We ran HSE06@PBE on Bi2Sr4O (I4/mmm) and found that its computed lowest direct band-gap energy E_dir is 1.619 eV.
When LaCa2CP (P4mm) ((001) biaxial strain, ε = +1.5%) is calculated with LAK (remark: doubtful: the gap is so narrow that the bands may be crossed or inverted), the computed lowest direct band-gap energy E_dir is 0.627 eV.
We ran GLLB-SC on theta-aluminum(III) oxide and found that its computed lowest direct band-gap energy E_dir is 8.247 eV. When Al2O3 (R-3c) is measured, the band gap is 8.8 eV.
When rock-salt zinc monoxide (Fm-3m) ((001) biaxial strain, ε = +0.5%) is calculated with GW (G0W0@PBE), the computed lowest direct band-gap energy E_dir is 3.335 eV. Experiment gives unstrained ZnO (wurtzite, P63mc) a band gap of 3.2 eV.
We ran HSE06@PBE on AlGa6InN8 (Cm) (ε_[100] = -1.5%, uniaxial) and found that its computed lowest direct band-gap energy E_dir is 2.851 eV.
We ran WC on a two-dimensional structure of stannic selenide and found that its computed lowest direct band-gap energy E_dir is 1.107 eV.
We ran r2SCAN on SnGe3O8 (C2/m) (on the lattice of SnSi3O8) and found that its computed lowest direct band-gap energy E_dir is 4.360 eV.
When Pb2F2ClBr (P4mm) (ε_[100] = +3%, uniaxial) is calculated with HSE06, the computed lowest direct band-gap energy E_dir is 4.045 eV.
When α-magnesium dihydride (P4_2/mnm) is calculated with WC, the computed lowest direct band-gap energy E_dir is 4.452 eV.
When rutile titanium(IV) oxide (+1.5% [001] uniaxial strain, lateral dimensions fixed) is calculated with revPBE, the computed lowest direct band-gap energy E_dir is 1.866 eV. Measurements on unstrained TiO2 (rutile, P42/mnm) find a smallest direct gap of 3.2 eV.
When WSeTe (P6_3mc) ((0001) biaxial strain, ε = -1.5%) is calculated with rev-vdW-DF2, the computed lowest direct band-gap energy E_dir is 1.316 eV.
We ran HSE06@PBE on MgHfSi2O7 (C2) (-1.2% biaxial strain in the (010) plane) and found that its computed lowest direct band-gap energy E_dir is 6.577 eV.